## GePt2 [#194], with the lattice vectors of Ni2Ge
PBEsol results
density of states within about 0.2 eV of the Fermi level: 0.416 states/eV per atom

## In2AlAs3 [P3m1]
r²SCAN+rVV10 results
calculated smallest direct gap: 0.729 eV

## TiO2 (titanium(IV) oxide) [#152], +1% uniaxial strain parallel to [0001]
WC results
calculated smallest direct gap: 3.513 eV
experimental value: unstrained TiO2 (anatase, I41/amd): smallest direct gap = 3.5 eV

## Hg3Mg2S8Zn3 [#156], biaxially strained by -2% in the (0001) plane
PBE results
energy relative to the unstrained cell: 5.943 meV/atom
mean in-plane stress, positive in tension: -2.003 GPa

## TlGaSSe [P3m1], +1.5% biaxial strain in the (0001) plane
PET-OMAD-S+D3(BJ) (machine-learned potential) results
energy relative to the unstrained cell: 2.888 meV/atom
mean in-plane stress, positive in tension: 1.290 GPa

## CsCl-type AgCd
r2SCAN results
elastic constant C44: 52.90 GPa
Poisson's ratio (Hill average): 0.402

## CaCdF4 [#123], biaxially strained by -0.8% in the (100) plane
PET-OMAD-S+D3(BJ) (machine-learned potential) results
volume: 12.8 Å³ per atom

## Bi2BrICl4, sheet, +1.5% biaxial strain in its plane
PBEsol results
remark: doubtful
electron affinity: 4.34 eV

## K4O5Sb2 [#38], -3.6% uniaxial strain parallel to [001]
PBE results
remark: doubtful
energy relative to the unstrained cell: 3.579 meV/atom

## BiCoZr [#216]
mBJ results
calculated smallest direct gap: 1.741 eV

## Si [Ia-3]
LDA results
remark: doubtful
elastic Debye temperature: 639.4 K
experimental value: Debye temperature = 517 K (polycrystal, calorimetric, low-temperature heat capacity)

## Al7Co2Cu3Ru2 [#99], pressure: 6 GPa
PBE results
volume: 12.5 Å³ per atom